| Formula | Space group | Case | measured | Method | Result |
|---|---|---|---|---|---|
| Cu$_3$KCsRbP$_2$ | R3m, no. 160 | 1 + 1 superlattice | - | PET-OMat-S+D3(BJ) (machine-learned potential) | shear modulus (Hill average) 8.94 GPa; Young's modulus (Hill average) 24.13 GPa; highest zone-centre vibration of the computed cell 367.4 cm⁻¹; Poisson's ratio (Hill average) 0.350; longitudinal speed of sound in a polycrystal 3.018 km/s; transverse speed of sound in a polycrystal 1.451 km/s |
| TaSbRh$_6$ | P4/mmm, no. 123 | 1 + 1 superlattice | - | SevenNet-0 (machine-learned potential) | shear modulus (Hill average) 51.82 GPa; Young's modulus (Hill average) 145.2 GPa; Poisson's ratio (Hill average) 0.401; longitudinal speed of sound in a polycrystal 5.031 km/s; transverse speed of sound in a polycrystal 2.043 km/s; elastic Debye temperature 276.9 K |
| zinc-blende HgSe | - | - | shear modulus = 14.8 GPa (isotropic average of measured elastic constants), C11 = 59.5 GPa (single crystal, 298 K), C12 = 44 GPa (300 K), C44 = 22 GPa (at 300 K, by pulse-echo sound-velocity measurements), Poisson's ratio = 0.361 (isotropic average of measured elastic constants) | DFT (LDA) | shear modulus (Hill average) 14.86 GPa; Young's modulus (Hill average) 41.05 GPa; elastic constant C11 67.85 GPa; elastic constant C12 52.45 GPa; elastic constant C44 23.03 GPa; Poisson's ratio (Hill average) 0.381 |
| CoNi3Al2 | Cm | - | - | PET-OMat-S (machine-learned potential) | shear modulus (Hill average) 70.24 GPa; Young's modulus (Hill average) 184.0 GPa; Poisson's ratio (Hill average) 0.310; longitudinal speed of sound in a polycrystal 6.099 km/s; transverse speed of sound in a polycrystal 3.201 km/s; elastic Debye temperature 469.9 K |
| CdAs2 | I4122 | - | - | DFT (r2SCAN) | shear modulus (Hill average) 22.30 GPa; Young's modulus (Hill average) 57.42 GPa; elastic constant C11 53.10 GPa; elastic constant C12 39.05 GPa; elastic constant C13 34.32 GPa; elastic constant C33 92.74 GPa |
| TiCo2P2 | P-3m1 | - | - | SevenNet-l3i5 (machine-learned potential) | shear modulus (Hill average) 46.72 GPa; Young's modulus (Hill average) 129.4 GPa; elastic constant C11 266.1 GPa; elastic constant C12 184.9 GPa; elastic constant C13 135.6 GPa; elastic constant C33 251.0 GPa |
| Ir$_3$SiGe | P2/m, no. 10 | 1 + 1 superlattice | - | PET-OMat-S (machine-learned potential) | shear modulus (Hill average) 84.89 GPa; Young's modulus (Hill average) 225.9 GPa; Poisson's ratio (Hill average) 0.331; longitudinal speed of sound in a polycrystal 4.744 km/s; transverse speed of sound in a polycrystal 2.386 km/s; elastic Debye temperature 322.4 K |
| Ba4PbP | P4/mmm | - | - | PET-OMat-S (machine-learned potential) | shear modulus (Hill average) 7.53 GPa; Young's modulus (Hill average) 20.22 GPa; elastic constant C11 30.66 GPa; elastic constant C12 21.80 GPa; elastic constant C13 10.49 GPa; elastic constant C33 45.38 GPa |